First-principles data

BaPtGaSn2 (Fmm2) by OFR2 => near-Fermi-level density of states (DOS, window half-width ≈ 0.4 eV) 0.361 states/eV per atom
monoclinic Th3S3H3IBr2 (Cm) by r²SCAN+D3(BJ) (remark: doubtful) => electron effective mass 1.42 m_e
LiBa2AgAs2 (P-6m2) by vdW-DF-cx => electron effective mass 0.06 m_e
orthorhombic In2Ga2AsP3 (Pmm2) by PBEsol => lowest optical phonon frequency at Γ (imaginary shown as negative) 54.79 1/cm, orientation-averaged phonon thermal conductivity at 300 K 25.71 W/(m K), isotopically pure lattice thermal conductivity κ_pure at 300 K, averaged over x, y and z 26.08 W/(m K)
triclinic In2AlGaSe6 (P1), under an applied pressure of 2 GPa by PBEsol (remark: doubtful) => εs 13
trigonal TaNi2As2 (P-3m1) by LDA => near-Fermi-level density of states (DOS, window half-width ≈ 0.2 eV) 0.455 states/eV per atom
rhombohedral Ti6WO12 (R-3) by LDA => highest spin magnetic moment among all atomic sites 1.348 μB
defect chalcopyrite CdIn2Te4 (I-4), at 1 GPa by PBEsol+D3 => calculated electronic band gap 0.8 eV; vs measured: CdIn2Te4 (I-4) at ambient pressure: band gap = 1.27 eV (optical absorption)
CaSiO2S (P4mm) by SevenNet-l3i5 (machine-learned potential) => Voigt–Reuss–Hill shear modulus 76.02 GPa, E_VRH 187.5 GPa, second-order elastic constant C11 211.1 GPa, second-order elastic constant C12 97.25 GPa, second-order elastic constant C13 62.19 GPa, second-order elastic constant C33 194.0 GPa
trigonal CsKCdS2 (P3m1) by PBEsol (remark: doubtful) => ε∞ (isotropic average) 5.168, n_avg (long-wavelength limit, mean over directions) 2.273
hexagonal TaSi2 by PET-MAD-S 1.6 (machine-learned potential) (remark: without LO-TO splitting) => highest-frequency Γ mode without LO–TO splitting 387 1/cm
monoclinic Ta2VCo2Ru (C2/m) by r²SCAN => near-Fermi-level density of states (DOS, window half-width ≈ 0.2 eV) 1.014 states/eV per atom
monoclinic Pb2TiF8 (C2/m) by vdW-DF-cx (remark: doubtful: it includes the strain energy of another functional's geometry) => E_form -2.9 eV atom⁻¹
cubic AgCuSb (F-43m) by PET-OMAD-S (machine-learned potential) => bulk modulus B 86 GPa
GaAlSb2 (Pmm2) by PET-OMat-S (machine-learned potential) => lowest optical phonon frequency at Γ (imaginary shown as negative) 45.18 1/cm
ZnAl2Se4 (I-42m), -1% biaxial strain in the (110) plane by HSE06 => V/N 24 Å^3/atom; vs measured: unstrained ZnAl2Se4 (I-4): volume = 23.58 Å³/atom (diffraction)